We ran DFT (PBEsol) on Cs2Zn3N2S (P6/mmm) (remark: doubtful: it includes the strain energy of another functional's geometry) and found that its enthalpy of formation is -0.14 eV atom⁻¹.

When wurtzite GaAs is calculated with SCAN, the enthalpy of formation is -0.37 eV atom⁻¹. In the lab, GaAs (F-43m) shows a formation enthalpy of -71 kJ/mol (298 K, thermochemical tables).

When CdHgTe<sub>2</sub> (R3m, no. 160) is calculated with DFT (PBEsol), the enthalpy of formation is -0.26 eV atom⁻¹.

We ran SCAN on Ge<sub>5</sub>C<sub>3</sub> (P-43m, no. 215) and found that its enthalpy of formation is 0.62 eV atom⁻¹.

When Hf<sub>2</sub>GeSi<sub>3</sub> (C2, no. 5) is calculated with DFT (r2SCAN), the enthalpy of formation is -0.46 eV atom⁻¹.

We ran LAK on CdHg2ZnTe4 (Pmm2) (remark: doubtful: it includes the strain energy of another functional's geometry) and found that its enthalpy of formation is -0.30 eV atom⁻¹.

We ran DFT (r2SCAN) on SrBa<sub>2</sub>F<sub>6</sub> (P-3m1, no. 164) and found that its enthalpy of formation is -4.19 eV atom⁻¹.

We ran PET-OMat-S (machine-learned potential) on Ti<sub>2</sub>Si<sub>3</sub>C<sub>5</sub> (P3m1, no. 156) and found that its enthalpy of formation is -0.17 eV atom⁻¹.

When Hf2ZrCrN4 (Pmm2) is calculated with DFT (PBE), the enthalpy of formation is -1.40 eV atom⁻¹.

When GeTe (Ibam, no. 72) is calculated with MACE-MPA-0 (machine-learned potential) (remark: doubtful: it includes the strain energy of another functional's geometry), the enthalpy of formation is 0.01 eV atom⁻¹. In the lab, GeTe (R3m) shows a formation enthalpy of -7.8 kcal/mol (298 K).

When TaW<sub>2</sub>TiSe<sub>8</sub> (Pmm2, no. 25) is calculated with optB88-vdW (remark: doubtful: it includes the strain energy of another functional's geometry), the enthalpy of formation is -0.69 eV atom⁻¹.

We ran DFT (PBEsol) on TaCo2 (Fd-3m) and found that its enthalpy of formation is -0.26 eV atom⁻¹.

When WTeO6 (P4mm) is calculated with revTPSS (remark: doubtful: it includes the strain energy of another functional's geometry), the enthalpy of formation is -1.35 eV atom⁻¹.

We ran PBE+D3(BJ) on GeSiC<sub>2</sub> (I-42d, no. 122) and found that its enthalpy of formation is 0.01 eV atom⁻¹.

When Co8Sb3As (P4mm) (spins ferromagnetic) is calculated with DFT (PBEsol) (remark: doubtful), the enthalpy of formation is 0.07 eV atom⁻¹.

When In<sub>4</sub>PAsSb<sub>2</sub> (Pmm2, no. 25) is calculated with DFT (PBEsol), the enthalpy of formation is -0.11 eV atom⁻¹.